Simulation summary

[r²SCAN+SOC] TiNb4 (I4/m): volume per atom = 17.8 Å³ per atom
[SG4] monoclinic Co₃Si₄ (C2/m, No. 12): volume per atom = 12.2 Å³ per atom
[PBEsol] tetragonal Ag₂LiPSe₄ (I-42m, No. 121): volume per atom = 24.1 Å³ per atom
[PET-OMat-S (machine-learned potential)] Sc4Hf3ZrIr4Co4 (P-43m): volume per atom = 16.6 Å³ per atom
[PBEsol] rhombohedral ordered Rb₀.₈K₀.₂H (R-3m, No. 166): volume per atom = 25.2 Å³ per atom
[r2SCAN] monoclinic Au₅Hf (C2/m, No. 12): volume per atom = 18.0 Å³ per atom
[PBEsol] orthorhombic Rh₂W (Fmmm, No. 69) (remark: doubtful: it relaxed to a cell whose proportions differ from the given one's by over 8%): volume per atom = 14.2 Å³ per atom
[r2SCAN] rhombohedral ordered Cs₀.₂₅Rb₀.₇₅Au (R-3m, No. 166): volume per atom = 35.6 Å³ per atom
[r2SCAN] Ti2TaSi6 (C222): volume per atom = 14.1 Å³ per atom
[HSE06] SrRh3Zn2 (P6/mmm): volume per atom = 17.5 Å³ per atom
[PBEsol] tetragonal Sn₂Pb₃SSe₄ (I4/mmm, No. 139): volume per atom = 27.0 Å³ per atom
[PET-OMat-S (machine-learned potential)] tetragonal AgPdSrAs₂ (P4/nmm, No. 129): volume per atom = 21.5 Å³ per atom
[r2SCAN] monoclinic Ni₂FeCa₄C₅ (C2/m, No. 12) (remark: not the ground state; doubtful): volume per atom = 16.0 Å³ per atom
[r2SCAN] trigonal Al₂SrGe₂O₈ (P-3, No. 147): volume per atom = 14.6 Å³ per atom
[SevenNet-0 (machine-learned potential)] trigonal In₄Au₃CuAgPd₃ (P3m1, No. 156): volume per atom = 18.1 Å³ per atom
[SevenNet-l3i5 (machine-learned potential)] trigonal Zr₂O (P-3m1, No. 164) (remark: doubtful: it relaxed to a cell whose proportions differ from the given one's by over 8%): volume per atom = 15.8 Å³ per atom
[r²SCAN+rVV10] Mo4TeS7 (R3m): volume per atom = 19.2 Å³ per atom
[PBEsol] Ba2PdS (Imma): volume per atom = 32.2 Å³ per atom
[PBEsol] rhombohedral Pb₃Mg₂S₄Se (R-3m, No. 166): volume per atom = 22.9 Å³ per atom
[MACE-MPA-0 (machine-learned potential)] Sr4Cd2BiSb3 (Cm): volume per atom = 34.2 Å³ per atom
[SevenNet-l3i5 (machine-learned potential)] orthorhombic TiTaZr₂O₈ (C222, No. 21): volume per atom = 13.8 Å³ per atom
[r2SCAN] Ti2Co2Cu (P4/mbm): volume per atom = 13.0 Å³ per atom
[MS-PBEl] Ca2Ru2BC (P4mm): volume per atom = 20.8 Å³ per atom
[r2SCAN] BaSr3Pd2Ag6Ga8 (Fmm2): volume per atom = 21.8 Å³ per atom
[r2SCAN] ScNiGa2 (Cmcm): volume per atom = 15.3 Å³ per atom; vs measured: volume 15.59 Å³/atom (diffraction)
[r2SCAN] NiAs-type SnCu (P63/mmc): volume per atom = 18.6 Å³ per atom; vs measured: volume 19.33 Å³/atom (diffraction)
[PBEsol] orthorhombic NiPdCo₃ (Cmcm, No. 63): volume per atom = 11.4 Å³ per atom
[PBEsol] tetragonal Ag₂MgCa₃ (P4/mmm, No. 123): volume per atom = 26.2 Å³ per atom
[MS-PBEl] tetragonal SnLa₂Ge₂ (P4/mbm, No. 127): volume per atom = 26.2 Å³ per atom
[r2SCAN] monoclinic Ga₂ZnCu₂Se₃S₂ (Cm, No. 8): volume per atom = 20.7 Å³ per atom
[MACE-MPA-0 (machine-learned potential)] orthorhombic BiLaMgBaO₅ (Imm2, No. 44): volume per atom = 15.7 Å³ per atom
[PBEsol] rhombohedral CoFeLa₂O₆ (R-3, No. 148): volume per atom = 11.2 Å³ per atom